{"formula": "orthorhombic molybdenum phosphide", "sg": "No. 62", "xc": "PBEsol+DMFT", "theoretical bandgap energy [eV]": 0.00, "measured": "MoP (P-6m2): band gap 0 eV (a metal, no gap)"}
{"formula": "Mg4Ag6InHg", "sg": "P21/m", "case": "2 + 2 superlattice", "xc": "HSE06", "theoretical bandgap energy [eV]": 0.00}
{"formula": "tetragonal FeMoTa2", "sg": "No. 123", "xc": "HSE12s", "theoretical bandgap energy [eV]": 0.00}
{"formula": "rock-salt indium phosphide", "sg": "No. 225", "xc": "HSE12", "theoretical bandgap energy [eV]": 0.00, "measured": "InP (cubic (-43m), F-43m): band gap 1.35 eV"}
{"formula": "trigonal VHfSe2S2", "sg": "No. 164", "case": "2/2 superlattice", "xc": "PBEsol", "theoretical bandgap energy [eV]": 0.00}
{"formula": "monoclinic ordered KRhSe0.5S1.5", "sg": "No. 8", "xc": "HSEsol", "theoretical bandgap energy [eV]": 2.06}
{"formula": "orthorhombic ordered PtPdNiAl0.5Ga0.5", "sg": "No. 47", "case": "2/2 superlattice", "xc": "HSE06", "remark": "doubtful: the cell isn't fully relaxed", "theoretical bandgap energy [eV]": 0.00}
{"formula": "orthorhombic AuAg2Pt2Ba", "sg": "No. 66", "xc": "HSE06", "theoretical bandgap energy [eV]": 0.00}
{"formula": "rhombohedral NiCoIr2Sc4", "sg": "No. 166", "case": "2/2 superlattice", "xc": "r2SCAN", "theoretical bandgap energy [eV]": 0.00}
{"formula": "ZrTiO4", "sg": "Pmn21", "case": "2 + 2 superlattice", "xc": "PBEsol", "theoretical bandgap energy [eV]": 2.69, "measured": "ZrTiO4 (alloy, Pbcn): band gap 3.65 eV (diffuse reflectance at room temperature)"}
{"formula": "rhombohedral ordered CuIn0.5Ga0.5O2", "sg": "No. 166", "case": "1/1 superlattice", "xc": "RS-DDH", "theoretical bandgap energy [eV]": 2.16}
{"formula": "tetragonal ordered Sr1.5Ca0.5CuSb", "sg": "No. 115", "xc": "r2SCAN", "theoretical bandgap energy [eV]": 0.34}